{"compound": "CrSi₂ (chromium disilicide)", "space_group": "P6₄22", "experimental value": "C33 = 385.2 GPa (single crystal), C44 = 149.1 GPa (single crystal), Poisson's ratio = 0.18, Debye temperature = 793 K (single crystal, from elastic constants, from the single-crystal elastic constants of Nakamura)", "method": "PW91", "elastic constant C33 [GPa]": 389.6, "elastic constant C44 [GPa]": 143.8, "Poisson's ratio (Hill average)": 0.182, "longitudinal speed of sound in a polycrystal [km/s]": 8.768, "transverse speed of sound in a polycrystal [km/s]": 5.465, "elastic Debye temperature [K]": 782.7}
{"compound": "low clinoenstatite magnesium metasilicate", "system": "under uniaxial strain of +2.4% in the [100] direction", "method": "rigid-ion Morse (force field)", "energy relative to the unstrained cell [meV/atom]": 3.230, "uniaxial stress, positive in tension [GPa]": 4.071}
{"compound": "AlGaO₃", "space_group": "R3m", "system": "biaxially strained by +0.8% in the (11-20) plane", "method": "DFT-PBEsol", "electron effective mass [electron masses]": 0.29}
{"compound": "Zn₈S₇Se", "space_group": "P3m1", "system": "biaxially strained by +0.75% in the (0001) plane", "method": "MACE-MPA-0 (machine-learned potential)", "energy relative to the unstrained cell [meV/atom]": 1.019, "mean in-plane stress, positive in tension [GPa]": 1.042}
{"compound": "MoHfO₅", "space_group": "C2/m", "system": "Cm site ordering, fraction of unlike pairs = 86%", "method": "DFT-PBEsol", "density [g/cm³]": 5.975, "mean distance to the nearest neighbour [Å]": 1.874, "lattice constant a [Å]": 7.709, "lattice constant b [Å]": 7.730, "lattice constant c [Å]": 6.927, "β of the conventional cell [°]": 107.4}
{"compound": "Al₂Cu₅Ag", "space_group": "R-3m", "method": "rev-vdW-DF2", "formation energy [eV per atom]": -0.11}
{"compound": "TaSe2", "system": "sheet, -1.5% uniaxial strain along a shortest lattice vector", "method": "WC", "density of states within about 0.2 eV of the Fermi level [states/eV per atom]": 0.792}
{"compound": "Sn₂Cu₃Co₃", "space_group": "R-3m", "method": "DFT-PBE", "density [g/cm³]": 9.104, "mean distance to the nearest neighbour [Å]": 2.535, "lattice constant a [Å]": 4.296, "lattice constant c [Å]": 20.71, "mean distance from the Co site to its 8 nearest neighbours [Å]": 2.593}
{"compound": "RuAl (ruthenium monoaluminide)", "space_group": "P2₁3", "experimental value": "RuAl (Pm-3m): volume = 13.39 Å³/atom (diffraction)", "method": "MACE-MPA-0 (machine-learned potential)", "volume [Å³ per atom]": 13.9}
{"compound": "cubic strontium titanium oxide", "system": "under uniaxial strain of +1% in the [001] direction", "experimental value": "SrTiO3 (Pm-3m): electron mass = 1.8 mₑ (roughly, a density-of-states mass, at light doping, below 9 K, from the electronic specific heat, on Nb-doped single crystals)", "method": "vdW-DF", "electron effective mass [electron masses]": 0.61}
{"compound": "Th3Tl5", "space_group": "Cmcm", "system": "+1% biaxial strain in the (001) plane", "method": "DFT-PBEsol", "volume [Å³ per atom]": 27.8}
{"compound": "Cs₂SbNbO₆", "space_group": "P4/mmm", "method": "MACE-MPA-0 (machine-learned potential)", "bulk modulus [GPa]": 126}